DFT results

Compound, Space group, measured, Method, Result
Cs2 Mg1 Se8 Sn3, P2₁2₁2₁, "a = 7.905, b = 12.766, c = 18.474 Å (293 K, diffraction, on the paper's own axes)", r²SCAN, length of lattice vector a 8.019 Å; b-axis lattice constant 13.161 Å; cell length c 18.675 Å
A15 niobium-tin, -, "a = 5.28 Å (A15, 1.7 um layers in multifilamentary Cu-Sn composite wire)", AM05, length of lattice vector a 5.251 Å
D023 ZrAl3, I4/mmm, "a = 3.999, c = 17.283 Å", HSE06, length of lattice vector a 4.001 Å; cell length c 17.232 Å
AlCl3, C2/m, "a = 5.914, b = 10.234, c = 6.148 Å (diffraction structure refinement, on the paper's own axes)", r²SCAN-L, length of lattice vector a 5.939 Å; b-axis lattice constant 10.281 Å; cell length c 6.281 Å; lattice angle β 107.78 deg
molybdenum antimonide, Im3̄m, "a = 9.568 Å (polycrystal, diffraction)", rev-vdW-DF2, length of lattice vector a 9.629 Å
FeB-type thorium monosilicide, -, "a = 7.88, b = 4.15, c = 5.89 Å (diffraction, on the paper's own axes)", HSEsol, length of lattice vector a 7.872 Å; b-axis lattice constant 4.114 Å; cell length c 5.874 Å
Eu1 K1 S4 Si1, P2₁, -, optB86b-vdW, length of lattice vector a 6.512 Å; b-axis lattice constant 6.506 Å; cell length c 8.590 Å; lattice angle β 108.20 deg
lead sesquioxide, P2₁/c, -, B3LYP, length of lattice vector a 7.717 Å; b-axis lattice constant 5.745 Å; cell length c 7.989 Å; lattice angle β 112.67 deg